Formula	Space group	Case	lab value	Functional	Atomic volume [Å³ per atom]
HfCo4Al8	I4/mmm	+1.5% (110) biaxial strain	-	MACE-MPA-0 (machine-learned potential)	14.0
TiMoN	I41md	-2.4% uniaxial strain along [100]	-	DFT-PBE	12.2
KBa4Sb3O	I4/mcm	+2% uniaxial strain along [001]	-	DFT-PBE	37.9
HfZr2O6	Immm	-	-	PET-OMat-S (machine-learned potential)	11.1
ordered Hf0.25Ti0.75O2	Pmmm	+1.6% [010] uniaxial strain	-	DFT-r2SCAN	11.1
MnNiAs	P-62m	at 6 GPa	-	DFT-PBEsol	12.0
zinc-blende GaP	F-43m	-1% biaxial strain in the (001) plane	unstrained GaP (F-43m): volume 20.24 Å³/atom (diffraction)	r2SCAN+D4	19.8
ordered Hf0.5Ti0.5SiC2	P3m1	+3% (0001) biaxial strain	-	PET-OMAD-S (machine-learned potential)	12.8
δ′-NbN	P63/mmc	+2% biaxial strain in the (0001) plane	unstrained NbN (P63/mmc): volume 10.55 Å³/atom (diffraction)	rSCAN	11.2
hexagonal diamond Si	P63/mmc	-	Si (Fd-3m): volume 20.02 Å³/atom (diffraction)	SevenNet-l3i5 (machine-learned potential)	20.4
silver(I) chloride	P63mc	-	AgCl (Fm-3m): volume 21.33 Å³/atom (diffraction)	DFT (LDA)	24.0
BaAuInAs2	P3m1	-1.5% uniaxial strain along [0001]	-	DFT-PBEsol	26.8
hafnium orthosilicate	P21	-	HfSiO4 (I41/amd): volume 10.73 Å³/atom (diffraction)	DFT-PBEsol	23.0
K2SnCl6	Fm-3m	+2.4% uniaxial strain along [110]	unstrained K2SnCl6 (Fm-3m): volume 27.45 Å³/atom (diffraction)	DFT (LDA)	25.0
NbMoN2	P-6m2	P = 2.5 GPa	-	MACE-MPA-0 (machine-learned potential)	10.5
Co3NiCu2	Cm	+2% [010] uniaxial strain	-	MACE-MPA-0 (machine-learned potential)	11.4
bismuth fluoride	P63/mmc	-	BiF3 (Fm-3m): volume 12.09 Å³/atom (295 K, diffraction)	PBE+D3(BJ)	13.0
TiCoZn2	Fm-3m	-	-	DFT-r2SCAN	13.0
AgCu5Sn2	Pm	+3% (100) biaxial strain	-	DFT-PBEsol	15.0
Ta3Ti2WN6	P3	-	-	CHGNet 0.3.0 (machine-learned potential)	11.1
Ga5AlN5P	P3m1	P = 4 GPa	-	DFT-PBEsol	12.1
Bi4AsTe4I	C2/m	-	-	PET-OMat-S+D3(BJ) (machine-learned potential)	33.0
Ga4C	P-43m	-	-	MS2	15.9
TiMoGe2	P-6m2	+2.4% (0001) biaxial strain	-	DFT-r2SCAN	16.2
Co2Al5	P63/mmc	+1.5% (0001) biaxial strain	unstrained Co2Al5 (P63/mmc): volume 13.67 Å³/atom (diffraction)	DFT-r2SCAN	13.7
Ti4CN3	Pmmm	P = 3 GPa	-	DFT-PBEsol	9.3
Sr2CaHf3O9	P4/mmm	P = 4.5 GPa	-	DFT-r2SCAN	13.4
TlPbBr3	Pm-3m	-	-	SevenNet-l3i5 (machine-learned potential)	42.1
PbCdSeTe	R3m	-	-	PET-OMat-S (machine-learned potential)	29.3
CoNbSe4	P-6m2	-	-	vdW-DF-C09	19.5
GaB3P4	P-43m	-	-	WC	13.7
ScIn3O6	Cm	-	-	DFT-PBEsol	12.9